{"compound": "monoclinic Tl3TeCl", "space_group": "C2/m, #12", "method": "rVV10", "remark": "doubtful: the gap is so narrow that the bands may be inverted", "average electron effective mass [m_e]": 0.46}
{"compound": "orthorhombic NH4At", "space_group": "Imm2, #44", "system": "-1% equibiaxial strain in (001)", "method": "DFT (PBEsol)", "minimum optical phonon frequency ω_min at the Γ point (imaginary modes negative) [1/cm]": -80.61, "mean high-frequency relative permittivity": 3.305, "long-wavelength refractive index n∞ averaged over polarisation directions": 1.818}
{"compound": "orthorhombic indium aluminum nitride (InAl2N3)", "space_group": "Imm2, #44", "system": "+0.5% equibiaxial strain in (010)", "method": "HSEsol", "theoretical bandgap energy [eV]": 2.86}
{"compound": "tetragonal Cu2MgGeSe4", "space_group": "I-42m, #121", "method": "r2SCAN meta-GGA", "minimum optical phonon frequency ω_min at the Γ point (imaginary modes negative) [1/cm]": 60.40, "average lattice thermal conductivity at 300 K [W/m-K]": 4.923, "κL (⊥ c, 300 K) [W/m-K]": 5.130, "c-axis phonon thermal conductivity κph at T = 300 K [W/m-K]": 4.509, "average lattice thermal conductivity of the isotopically pure crystal at 300 K [W/m-K]": 4.979}
{"compound": "trigonal InSiS3", "space_group": "P-31m, #162", "system": "-0.5% equibiaxial strain in (0001)", "method": "HSE06+D3", "minimum optical phonon frequency ω_min at the Γ point (imaginary modes negative) [1/cm]": 56.41}
{"compound": "monoclinic In2Ga2AlAs4P", "space_group": "Cm, #8", "method": "r2SCAN meta-GGA", "average electron effective mass [m_e]": 0.07}
{"compound": "hexagonal yttrium tantalum nitride (YTaN2)", "space_group": "P6_3/mmc, #194", "method": "HSE06 hybrid DFT", "bulk modulus B [GPa]": 268}
{"compound": "AgCr4NiS8", "space_group": "F-43m", "method": "DFT (PBEsol)", "remark": "doubtful", "minimum optical phonon frequency ω_min at the Γ point (imaginary modes negative) [1/cm]": 95.73}
{"compound": "HP1-silicon disulfide", "space_group": "P2_1/c, #14", "system": "P = 8 GPa", "method": "r2SCAN+D3(BJ)", "remark": "without LO-TO splitting", "highest optical phonon frequency at Γ [1/cm]": 627, "experimental value": "SiS2 (bulk chain structure of edge-sharing tetrahedra, Ibam) at ambient pressure: highest zone-centre phonon = 630 cm⁻¹ (Raman)"}
{"compound": "tetragonal CaBeSi2N4", "space_group": "I-4, #82", "method": "SevenNet-0 (machine-learned potential)", "minimum optical phonon frequency ω_min at the Γ point (imaginary modes negative) [1/cm]": -128.2}
{"compound": "monoclinic Cd4SeTe3", "space_group": "Pm, #6", "system": "-1% equibiaxial strain in (001)", "method": "PET-OMAD-S (machine-learned potential)", "cell volume per atom [Å^3/atom]": 32.4}
{"compound": "monoclinic scandium niobate", "space_group": "C2/m, #12", "system": "in the AlNbO4 lattice", "method": "HSE06 hybrid DFT", "theoretical bandgap energy [eV]": 5.09, "experimental value": "unstrained ScNbO4 (monoclinic wolframite-type, P2/c): band gap = 4.8 eV (powder, UV-vis diffuse reflectance)"}
{"compound": "trigonal magnesium palladium antimonide (Mg2Pd3Sb)", "space_group": "P-3m1, #164", "system": "-1.2% equibiaxial strain in (0001)", "method": "OFR2", "electronic density of states near the Fermi level (within about 0.2 eV) [states/eV per atom]": 0.344, "strain energy [meV per atom]": 3.414, "average of the two in-plane principal stresses (tension taken as positive) [GPa]": -2.771}
{"compound": "orthorhombic MgHg4SeTe4", "space_group": "Imm2, #44", "system": "P = 1 GPa", "method": "PET-OMAD-S (machine-learned potential)", "cell volume per atom [Å^3/atom]": 32.2}
{"compound": "tetragonal intermetallic Sc2Y", "space_group": "I4/mmm, #139", "method": "r2SCAN meta-GGA", "basal-plane resistivity scaling figure of merit (ρ0λ) [10⁻¹⁶ Ω m²]": 9.897, "c-axis resistivity–mean free path product [10⁻¹⁶ Ω m²]": 14.71}
{"compound": "orthorhombic Si4GeSn3", "space_group": "Amm2, #38", "method": "r2SCAN+rVV10", "E_f [eV/atom]": 0.14}
{"compound": "cubic intermetallic TiFe4Au", "space_group": "F-43m, #216", "method": "MACE-MPA-0 (machine-learned potential)", "Poisson's ratio (Voigt–Reuss–Hill average)": 0.289, "longitudinal sound speed in the polycrystalline material [km s⁻¹]": 5.038, "polycrystalline transverse sound velocity [km s⁻¹]": 2.743, "Debye temperature from elastic constants [K]": 384.2}
{"compound": "rhombohedral gallium aluminum arsenide (Ga4Al3As7)", "space_group": "R3m, #160", "method": "r2SCAN meta-GGA", "remark": "without LO-TO splitting", "highest optical phonon frequency at Γ [1/cm]": 386}
{"compound": "Mg2Cd3HgSe6", "space_group": "P3m1", "method": "DFT-LDA", "average electron effective mass [m_e]": 0.05}
{"compound": "tetragonal strontium calcium sulfide (SrCaS2)", "space_group": "P4/mmm, #123", "system": "+1.5% equibiaxial strain in (001)", "method": "r2SCANh", "theoretical bandgap energy [eV]": 3.49}
{"compound": "hexagonal lanthanum gold zinc silicide (La2AuZnSi2)", "space_group": "P-6m2, #187", "method": "r2SCAN meta-GGA", "mass density [g/cm3]": 7.123, "nearest-neighbor distance averaged over all atoms [Å]": 2.739, "a [Å]": 4.278, "c-axis lattice parameter [Å]": 8.771, "mean distance d_avg of the 3 nearest atoms from the Au site [Å]": 2.470}
{"compound": "tetragonal intermetallic Hg2AuCu", "space_group": "P4/mmm, #123", "method": "WC", "remark": "doubtful: it includes the strain energy of another functional's geometry", "ΔH_mix relative to Au3Cu (Pm-3m) and Hg3Cu (Pm-3m) [meV per atom]": -9.202}
{"compound": "orthorhombic barium calcium selenide (Ba3CaSe4)", "space_group": "Cmmm, #65", "method": "DFT (PBEsol)", "E_f [eV/atom]": -2.02}
{"compound": "AlIn3S6", "space_group": "Cm", "method": "DFT (PBEsol)", "mean high-frequency relative permittivity": 4.812, "long-wavelength refractive index n∞ averaged over polarisation directions": 2.194}